First-principles data

Rb4BeP2 [R-3m, no. 166]
functional: r²SCAN
cell volume per atom: 36.3 Å³ per atom

AuAs [P21/m, no. 11]
functional: PET-OMat-S (machine-learned potential)
cell volume per atom: 19.5 Å³ per atom

Al3PAsSb [C2221, no. 20]
functional: PBEsol
cell volume per atom: 23.9 Å³ per atom

BaSrSn2S4 [P2/m]
functional: PET-OMat-S (machine-learned potential)
cell volume per atom: 28.2 Å³ per atom

Ti3N [P6322, no. 182]
functional: WC
cell volume per atom: 13.6 Å³ per atom

B2NP [I-42d, no. 122], 6 GPa
functional: LAK
cell volume per atom: 8.5 Å³ per atom

Sc3AlO [Pmmm, no. 47]
functional: MS2
cell volume per atom: 17.3 Å³ per atom

ZnCN2 [R-3m, no. 166]
functional: PBEsol
cell volume per atom: 10.5 Å³ per atom
observed: ZnCN2 (I-42d): volume 13.16 Å³/atom (293 K, diffraction)

InGaN2 [Cm, no. 8]
functional: HSE06
cell volume per atom: 13.3 Å³ per atom

NbRh5 [Cmmm], -2.4% biaxial strain in the (001) plane
functional: PET-OMAD-S (machine-learned potential)
cell volume per atom: 13.6 Å³ per atom

In5N4 [R-3m]
functional: HSE06+D3(BJ)
cell volume per atom: 13.5 Å³ per atom

LiSbSe2 [R-3m]
functional: PET-OMat-S (machine-learned potential)
cell volume per atom: 23.5 Å³ per atom